Sr5Ga5Si (space group P-6m2, no. 187) by DFT (r2SCAN) -> average volume per atom 26.6 Å3/atom
Cr2GaC MAX phase (space group P63/mmc), +3% uniaxial strain along [0001], other dimensions held by DFT (r2SCAN) -> DOS within ~0.2 eV of EF 0.766 states/eV per atom, strain energy Es 10.66 meV/atom, uniaxial stress (tension positive) 10.05 GPa
RbAuH2S2 (space group Pm, no. 6) by GW (G0W0@PBE) -> theoretical minimum direct band gap 2.512 eV
Sc4CAs2 (space group I4/mmm, no. 139) by HSEsol -> average volume per atom 18.1 Å3/atom
In2AlAs3 (space group Cm, no. 8) by SevenNet-0 (machine-learned potential) -> ΔEf -0.31 eV/atom
SrCuSb (space group P4/nmm, no. 129) by DFT (LDA) (remark: doubtful: differences from other cells or methods may come from unequal k-meshes, smearings or other settings) -> Hill shear modulus 31.15 GPa, E_VRH 79.46 GPa, C11 106.5 GPa, C12 31.27 GPa, C13 40.46 GPa, C33 93.55 GPa; vs lab value: SrCuSb (P63/mmc): shear modulus 35 GPa (polycrystal, 99% dense, 295 K, sing-around ultrasonics), Young's modulus 85 GPa (polycrystal, 99% dense, 295 K, sing-around ultrasonics)
Ru2NiCu5 (space group P3m1, no. 156) by r2SCAN+rVV10 -> DOS within ~0.2 eV of EF 0.768 states/eV per atom
Mg2PbZnTe4 (space group Cm, no. 8) by hybrid DFT (HSE06) -> theoretical VBM–CBM gap 1.68 eV
HgZnS2 (space group P6_3mc, no. 186) by DFT-PBEsol -> lowest optical phonon frequency at Γ (imaginary shown as negative) 24.27 cm⁻¹
MgZnLa2Sn2 (space group Immm, no. 71) by DFT-PBEsol -> K0 58 GPa
K3Ag2AuAs2 (space group C2/m, no. 12), +2.4% biaxial strain in the (001) plane, other dimensions held by DFT (r2SCAN) -> electron band mass 0.32 m₀
Mo4Ru3Ni3 (space group P3m1, no. 156) by DFT (LDA) -> DOS within ~0.2 eV of EF 1.233 states/eV per atom